monoclinic Hf2ZrSe3Te3 in Cm, no. 8 by optB88-vdW => cell volume per atom 28.7 Å3/atom
(110)-oriented CaF2-type PtAl2 surface, 6.3 Å film by optB86b-vdW => work function 4.73 eV
tetragonal Pb3SnTe4 in P4/mmm, no. 123 by DFT-PBE => cell volume per atom 34.8 Å3/atom
rutile-type NiF2, O_i×, 24-atom cell, F-rich by SCAN (remark: doubtful: it includes the strain energy of another functional's geometry) => formation enthalpy 3.02 eV
tetragonal AlNi in P4/mmm, no. 123 by DFT-PBEsol (remark: doubtful) => cell volume per atom 11.7 Å3/atom; vs measured: AlNi (Pm-3m): volume = 11.96 Å³/atom (diffraction)
ZrCo6Ge6 in P6/mmm, (10-11) surface, 3.8 Å film by DFT-r2SCAN (remark: doubtful: it includes the strain energy of another functional's geometry) => surface energy γ 1.56 J/m2
tetragonal FeCo3PtNi3 in P-4m2, no. 115 by DFT-PBEsol => lattice constant a 3.574 Å, unit-cell parameter c 6.979 Å
monoclinic ScInSi2O7 in C2, no. 5 by RPBE => calculated E_g 3.64 eV
GeBiScTe4, Va_Sc× in a sheet, 28-atom cell by DFT-HSE06 (remark: doubtful: the cell, or its vacuum, may be too small for this result) => calculated max. energy gap near E_F 0.644 eV, calculated energy gap between occupied and unoccupied states 0.637 eV, net spin magnetic moment per cell 1 μ_B, maximum spin magnetic moment on a single atom 0.387 μ_B
(001)-oriented cubic PdSe2 surface, 6.2 Å film by DFT-PBE => work function 5.11 eV; vs measured: PdSe2 (puckered pentagonal layered, Pbca): work function = 4.88 eV (film, 20 layers, Kelvin probe force microscopy)
(11-20)-oriented hexagonal Sb2InP3 surface in P-6m2, no. 187, 4.7 Å film by DFT-PBE => mean nearest-neighbour distance 2.593 Å, separation of the film's two opposite outermost atomic planes 2.914 Å, shortest nearest-neighbor distance 2.591 Å
beta-Nb2N, Ta_Nb, 5.56% Ta by DFT-PBEsol => lattice constant a 5.265 Å, unit-cell parameter c 4.939 Å, mean dopant–neighbour distance over the 3 closest atoms 2.140 Å, relative change in volume per atom 0.001 %
WGeSi in Cm by MACE-MPA-0 (machine-learned potential) => ΔE_f -0.13 eV atom⁻¹
rhombohedral AlGaPAs in R3m, no. 160 by r2SCAN+rVV10 (remark: doubtful: the cell and its end members may not have kept one structure) => mixing energy relative to Al2PAs and Ga2PAs in the R3m structure 11.53 meV atom⁻¹
orthorhombic SnGeSi2O8 in Imm2, no. 44, Va_O× (site 3 of 4), 36-atom cell, from the pure elements by DFT-PBEsol => formation enthalpy 4.87 eV
(100)-oriented orthorhombic Pb2SnSeTe2 surface in Imm2, no. 44, 4.4 Å film by DFT-HSE06 => electron affinity (EA) 3.33 eV
tetragonal HfZrO4 in P-4m2, no. 115, Zr_i×, under -0.75% of biaxial strain in the (001) plane, 24-atom cell, from the pure elements by DFT-PBEsol (remark: doubtful: it includes the strain energy of another functional's geometry) => formation enthalpy 3.83 eV
(10-10)-oriented V2AlC MAX phase surface, 10.1 Å film by DFT-PBE => mean nearest-neighbour distance 2.173 Å, separation of the film's two opposite outermost atomic planes 9.121 Å, shortest nearest-neighbor distance 1.958 Å
monoclinic RuFeS4 in P2/m, no. 10, Fe_Ru×, under +1.5% of biaxial strain in the (010) plane (on the ordered crystal's own axes), 24-atom cell, from the pure elements by DFT-PBE (remark: doubtful: it includes the strain energy of another functional's geometry) => formation enthalpy -0.01 eV
SiGe in Pnma, (100) surface, 9.8 Å film, hydrogen-capped by DFT-HSE06 => calculated smallest direct gap 1.379 eV
triclinic Al5PAs4 in P1, no. 1, Va_Al× (site 3 of 5), 30-atom cell by PBE+rVV10L (remark: doubtful: the moment doesn't fit the electron count, so bands are partly filled on this k-mesh) => net spin magnetic moment per cell 1.13 μ_B, maximum spin magnetic moment on a single atom 0.184 μ_B
Zr2Se3S in P21 by DFT-r2SCAN (remark: doubtful) => hole effective mass (harmonic mean over directions) 0.470 m_e
ZrSSe in P3m1, sheet, 2 layers by GLLB-SC => hole effective mass (harmonic mean over directions) 0.265 m_e
Pb2MgSeTe2 in I4mm by DFT-PBE => calculated smallest direct gap 0.910 eV